rhombohedral Bi₂PbSnO₆ (space group No. 148) by HSEsol -> calculated min. direct gap 2.712 eV
monoclinic Pt₄GeSi₃ (space group No. 6) by PBE -> a-axis lattice constant 5.709 Å, b-axis lattice constant 3.651 Å, unit-cell edge length c 6.048 Å, theoretical density 12.35 g/cc, mean nearest-neighbour distance 2.447 Å, β (conventional cell) 90.19 °
rhombohedral tribarium tungstate (Ba₃WO₆) (space group No. 148) by rSCAN (remark: doubtful) -> orientationally averaged effective hole mass (harmonic average) 3.741 m_0
rhombohedral InGa₂AlO₆ (space group No. 146), -4.5% biaxial strain in the (0001) plane by PBEsol -> orientationally averaged effective hole mass (harmonic average) 1.691 m_0, E(ε) − E(0) 61.34 meV/atom, mean in-plane stress (negative in compression) -22.22 GPa
indium(I) iodide (InI), 2D form, +0.5% uniaxial strain in its plane, at right angles to a shortest lattice vector by LDA -> E(ε) − E(0) 0.023 meV/atom, 2D uniaxial stress σ (positive in tension) 0.031 N/m
monoclinic SrZrNi₄P₄ (space group No. 12), at 9 GPa by PBE -> N(E) within ~0.2 eV of EF 0.311 states/eV per atom
trigonal MgZn₃S₂Se₂ (space group No. 156), +3% uniaxial strain along [1-100] by PBEsol -> calculated min. direct gap 1.369 eV
ScBCO, 2D form by PBE -> electron effective mass m* 1.07 m_0
tetragonal GaAl₂As₃ (space group No. 119), +1% biaxial strain in the (001) plane by GFN1-xTB (tight binding) -> E(ε) − E(0) 1.052 meV/atom, mean in-plane stress (negative in compression) 0.737 GPa
trigonal TiPBr (space group No. 156), -0.5% biaxial strain in the (0001) plane by r2SCAN -> calculated min. direct gap 1.449 eV
cubic SrCd (space group No. 221) by PBE -> a-axis lattice constant 4.071 Å, theoretical density 4.923 g/cc, mean nearest-neighbour distance 3.526 Å; vs expt.: a = 4.011 Å (CsCl type)
monoclinic In₂GaSb₂As (space group No. 8) by revPBE+D3(BJ) -> mean atomic volume 30.4 Å3/atom
CdZnTiSe4 (space group I-4), +3% biaxial strain in the (001) plane by revPBE -> calculated min. direct gap 1.457 eV
cubic BaSrRu₂O₆ (space group No. 225) by LDA -> magnetic moment per atom 0.19 μ_B/atom
rock-salt TiC (space group Fm-3m) by r2SCAN (remark: without LO-TO splitting) -> ω_max(Γ) 512 cm⁻¹
trigonal Fe₂Rh₃In (space group No. 164), +1% biaxial strain in the (11-20) plane, other dimensions held by PBEsol -> N(E) within ~0.2 eV of EF 1.046 states/eV per atom, spin polarisation of the electronic states near the Fermi level -79.58 %, largest atomic spin magnetic moment 3.165 Bohr magnetons, mean in-plane stress (negative in compression) 4.198 GPa
BaYbPBr (space group R3m), -3.6% uniaxial strain along [0001] by PBE (remark: 4f levels left out) -> calculated Eg 1.38 eV
rhombohedral ZnZrH₆ (space group No. 166), at 20 GPa by PBEsol -> relative volume change -13.28 %
ZrTiO4 (space group P21/m) by PBE -> a-axis lattice constant 5.369 Å, b-axis lattice constant 3.460 Å, unit-cell edge length c 7.414 Å, theoretical density 5.027 g/cc, mean nearest-neighbour distance 1.977 Å, β (conventional cell) 103.0 °; vs expt.: ZrTiO4 (orthorhombic, Pbcn): density 5.06 g/cm³
hexagonal NaLiS₂ (space group No. 194), +3% biaxial strain in the (0001) plane, other dimensions held by PBEsol -> mean nearest-neighbour distance 2.458 Å, minimum distance from Li to its nearest neighbors 2.679 Å, maximum first-shell Li–neighbour separation r_max 2.679 Å
orthorhombic Ag₂YTe₂F (space group No. 65) by PBE -> calculated Eg 0.00 eV
monoclinic PtNi₃Si₄ (space group No. 6), +1.5% biaxial strain in the (001) plane by PBE -> N(E) within ~0.2 eV of EF 0.275 states/eV per atom, E(ε) − E(0) 4.931 meV/atom, mean in-plane stress (negative in compression) 4.005 GPa
tin selenide (SnSe), 2D form by PBEsol -> EA 3.49 eV
hexagonal Cu₂InGaO₄ (space group No. 187), +1.5% uniaxial strain along [0001] by r2SCAN+D4 -> mean atomic volume 12.2 Å3/atom
stannite-type CuZn₂GaSe₄ by PBEsol -> calculated min. direct gap 0.329 eV
wurtzite aluminum arsenide (space group No. 186) by vdW-DF-cx -> mean atomic volume 23.1 Å3/atom; vs expt.: AlAs (F-43m): volume 22.67 Å³/atom (diffraction)
AgNiAsCl (space group R3m), +1.5% biaxial strain in the (0001) plane, other dimensions held by PET-MAD-S 1.6 (machine-learned potential) -> E(ε) − E(0) 3.276 meV/atom, mean in-plane stress (negative in compression) 1.864 GPa
NaBiS2 (space group R-3m), -0.8% biaxial strain in the (0001) plane by PET-MAD-S 1.6 (machine-learned potential) -> mean atomic volume 23.8 Å3/atom
Ag2B3 (space group P63/mmc), on the lattice of Ru2B3 by PBE -> mean nearest-neighbour distance 1.951 Å, mean distance d_avg of the 7 nearest atoms from the Ag site 2.235 Å
hexagonal V₃Sb₂Se₃ (space group No. 189), +2.4% uniaxial strain along [0001], other dimensions held by PBEsol -> mean nearest-neighbour distance 2.564 Å, minimum distance from Se to its nearest neighbors 2.469 Å, maximum first-shell Se–neighbour separation r_max 2.481 Å
Na3As-type sodium antimonide by PBEsol -> mean atomic volume 28.7 Å3/atom; vs expt.: volume 29.48 Å³/atom (diffraction)
trigonal PbVCSn (space group No. 156) by PBE -> N(E) within ~0.2 eV of EF 0.811 states/eV per atom, mean magnitude of the group velocity on the Fermi surface 2.512 10⁵ m/s, spin polarisation of the electronic states near the Fermi level 41.86 %, largest atomic spin magnetic moment 1.472 Bohr magnetons